First-principles data

Formula & Symmetry & Case & Functional & Remark & Result & measured \\
\hline
SiGe & Amm2 & neutral Si vacancy (next to 3 Ge and 1 Si), under +1.5% of biaxial strain in the (10-10) plane, 32-atom cell & DFT (PBEsol) & - & mean outward shift of the defect site's first shell of neighbours -0.099 Å; largest shift of a host atom 0.318 Å & - \\
WPt2Cu & P4/mmm & neutral Cu-on-Pt antisite, 32-atom cell & DFT (r2SCAN) & - & density of states within about 0.4 eV of the Fermi level 0.448 states/eV per atom & - \\
brookite TiO2 (010) surface & Pbca & 4.6-Å-thick slab & SevenNet-l3i5 (machine-learned potential) & - & surface energy 0.6 J/m2 & TiO2 (brookite, Pbca): mean surface energy = 1 J/m² (calorimetry) \\
In5Ga3Te2Se6 & P1 & substitutional Bi on the Se site (Bi_Se) (site 3 of 6), 1 of 12 replaced & r²SCAN+D4 & doubtful & net spin moment of the cell 0.333 μB; largest spin moment on one atom 0.086 μB & - \\
Hf3Ti2C5 & C2/m & Ta substituting for Ti, 1 in 6 & r²SCAN+SOC & - & density of states within about 0.4 eV of the Fermi level 0.146 states/eV per atom & - \\
LaIr & P63/mmc & Y substituting for La, 1 in 16 & DFT (PBEsol) & - & density of states within about 0.4 eV of the Fermi level 0.463 states/eV per atom & - \\
RbMgIrCl6 & P312 & - & hybrid DFT (HSE06) & - & energy of formation -1.5 eV/atom & - \\
AgAuSn & F-43m & neutral Au-on-Sn antisite (Au_Sn), 24-atom simulation cell & AM05 & - & density of states within about 0.4 eV of the Fermi level 0.373 states/eV per atom & - \\
Ti3TaC2 & P63/mmc & substitutional P on the C site (P_C), 1 of 16 replaced & r²SCAN+SOC & doubtful: it includes the strain energy of another functional's geometry & substitution energy 1.4 eV & - \\
Pb2CdSe3 (10-10) surface & P-3m1 & 10.9-Å-thick slab & vdW-DF-C09 & doubtful: it includes the strain energy of another functional's geometry & surface energy 0.7 J/m2 & - \\
Rb2HgSnTe4 & I-42m & substitutional Sr on the Rb site (Sr_Rb), 1 of 8 replaced & DFT (r2SCAN) & - & calculated widest gap near the Fermi level 0.561 eV; calculated gap between filled and empty levels 0.000 eV & - \\
Mg2RuSn (0001) surface & P63/mmc & 8.6-Å-thick slab & MACE-MPA-0 (machine-learned potential) & - & surface energy 0.8 J/m2 & - \\
c-In2O3 & - & substitutional Ru on the In site (Ru_In) (site 1 of 2), 1 of 16 replaced & DFT (PBEsol) & - & net spin moment of the cell 1.074 μB; largest spin moment on one atom 0.790 μB & - \\
MgRuCoSi (110) surface & F-43m & 8.2-Å-thick slab & hybrid DFT (HSE06) & doubtful: it includes the strain energy of another functional's geometry & surface energy 2.1 J/m2 & - \\
Pt2AuCu5 & I4/mmm & - & DFT (r2SCAN) & - & calculated band gap 0.0 eV & - \\
paraguanajuatite (Bi2Se3) & - & substitutional Co on the Bi site (Co_Bi), 1 of 14 replaced & evGW@r²SCAN & doubtful: the k-points may have missed a band edge, or a crossing of bands & calculated widest gap near the Fermi level 0.806 eV & undoped Bi2Se3 (quintuple-layer structure, R-3m): band gap = 0.3 eV (ARPES) \\
ordered Hf0.5Zr0.5O2 & I41/amd & - & HSE12s & - & calculated band gap 5.5 eV & - \\
Sr2Bi3 & C2/m & - & HSEsol & - & density of states within about 0.4 eV of the Fermi level 0.337 states/eV per atom & - \\
Cu2TiTe3 & - & substitutional I on the Te site (I_Te) (next to 3 Cu and 2 Ti) in a sheet, doped with 5.56% iodine & hybrid DFT (HSE06) & doubtful & work function 4.2 eV & - \\
CaCd2 & P63/mmc & - & DFT (LDA) & - & density of states within about 0.4 eV of the Fermi level 0.511 states/eV per atom & - \\
BaMgAu2Ga & I-4m2 & Cd substituting for Au, 1 in 10 & AM05 & - & density of states within about 0.4 eV of the Fermi level 0.536 states/eV per atom & - \\
La2FeAlO6 (100) surface & I4/m & 5.4-Å-thick slab & HISS & not the ground state & ionization energy 6.7 eV & - \\
ordered Ta0.2Nb0.8 & I4/m & - & DFT (PBEsol) & - & density of states within about 0.4 eV of the Fermi level 1.382 states/eV per atom & - \\
BaYNO & Pca21 & - & SevenNet-0 (machine-learned potential) & - & volume 22 Å³/atom & - \\